GaB3SbP3 (R3m) by HSE06 (remark: doubtful: it includes the strain energy of another functional's geometry) => energy of mixing from GaB3P4 and GaB3Sb4 in the P-43m structure 95.83 meV/atom
HfZr2TiO8 (Pm), Bi substituting for Ti, 1 in 4 by GGA-PBEsol (remark: doubtful: the moment doesn't fit the electron count, so bands are partly filled on this k-mesh) => net spin moment of the cell 0.577 μB, largest spin moment on one atom 0.091 μB
Si3C2Ge (P2_1), P_C defect (site 1 of 2), 1-in-8 replacement by GGA-PBE => substitution energy 0.89 eV
Al4CdMgS8 (F-43m) by LAK (remark: doubtful: it includes the strain energy of another functional's geometry) => formation energy -1.27 eV/atom
GaIn3Se4 (Pm) by PBE+D3(BJ) => volume 27.9 Å³/atom
WVCN (11-20) (R3m), slab thickness = 4.6 Å by r²SCAN => density of states within about 0.2 eV of the Fermi level 0.522 states/eV per atom
ZB InP, neutral P_In defect, P-rich limit, 32-atom supercell by SevenNet-l3i5 (machine-learned potential) => formation energy 1.06 eV
Cd3MgSSe3 (R3m) by RPBE => hole mass (harmonic mean over directions) 0.336 m_e
InN (F-43m) by AM05 => theoretical band gap 0.00 eV; vs lab value: band gap = 0.61 eV (zincblende, direct)
Li3As (Fm-3m), neutral V_As defect, Li-rich limit, 64-atom supercell by GGA-PBE (remark: doubtful) => formation energy 1.12 eV
Ru4Nb3Ta, (010)-oriented film, thickness ≈ 12 Å, indices referred to the ordered cell, Ti substituted for the outermost Nb by r²SCAN => theoretical band gap 0.00 eV
orthorhombic CsPbBr3 (Pnma), (010) surface, 4.5 Å film by SevenNet-0 (machine-learned potential) => surface energy 0.09 J/m2
orthorhombic OsB2 (Pmmn), neutral B vacancy, 24-atom cell by r²SCAN => density of states within about 0.4 eV of the Fermi level 0.173 states/eV per atom
rocksalt PbSe by GGA-PBEsol => volume 28.3 Å³/atom; vs lab value: volume = 28.67 Å³/atom (298 K, diffraction)
Al4InSb5 (P1), neutral V_Al defect (site 4 of 4), calculated in a cell of 30 atoms by r²SCAN (remark: doubtful) => net spin moment of the cell 0.257 μB, largest spin moment on one atom 0.025 μB
Ga2InSbAs2 (P3m1) by LDA => lattice constant a 4.178 Å, lattice constant c 10.25 Å, density 5.636 g/cm³, mean distance to the nearest neighbour 2.508 Å, shortest distance between two atoms 2.421 Å